Bi3AlO6 (space group R3, rhombohedral)
functional: SevenNet-l3i5 (machine-learned potential)
bulk modulus B_0: 93 GPa

InGaAl2P4 (space group P3m1, trigonal)
functional: SevenNet-l3i5 (machine-learned potential)
bulk modulus B_0: 70 GPa

half-Heusler TiNiGe (space group F-43m, cubic)
functional: SevenNet-0+D3(BJ) (machine-learned potential)
bulk modulus B_0: 161 GPa

SiH (space group P-3m1, trigonal)
functional: rev-vdW-DF2
bulk modulus B_0: 25 GPa

W3Ni (space group Pm-3m, cubic)
functional: PBEsol
bulk modulus B_0: 296 GPa

FeAl (space group Pm-3m)
functional: EAM (force field)
bulk modulus B_0: 80 GPa
experiment: bulk modulus = 152 GPa

Be2Cd2Se3Te (space group Pmm2, orthorhombic)
functional: PBE
bulk modulus B_0: 54 GPa

Ru3Mo2NiCu2 (space group C222, orthorhombic)
functional: PET-OMat-S (machine-learned potential)
bulk modulus B_0: 234 GPa

Cd2Sn2SSe3 (space group R3m, rhombohedral)
functional: PET-MAD-S 1.6 (machine-learned potential)
bulk modulus B_0: 59 GPa

Mg2CdZnO4 (space group R-3m, rhombohedral)
functional: RPBE
bulk modulus B_0: 125 GPa

HfNbC2 (space group P-6m2, hexagonal)
functional: MACE-MPA-0 (machine-learned potential)
bulk modulus B_0: 275 GPa

RuCoTiSi6 (space group Imm2)
functional: SevenNet-l3i5 (machine-learned potential)
bulk modulus B_0: 142 GPa

Bi2FeGaO6 (space group R3, rhombohedral)
functional: MACE-MPA-0 (machine-learned potential)
bulk modulus B_0: 97 GPa

Hg2Zn2S3Se (space group P3m1, trigonal)
functional: Stillinger-Weber (force field)
bulk modulus B_0: 77 GPa

W (space group Im-3m, cubic)
functional: CHGNet 0.3.0 (machine-learned potential)
bulk modulus B_0: 264 GPa
experiment: bulk modulus = 308 GPa (bcc, earlier compression experiment)

CoRu3GeSi3 (space group Pm, monoclinic)
functional: PET-OMat-S (machine-learned potential)
bulk modulus B_0: 196 GPa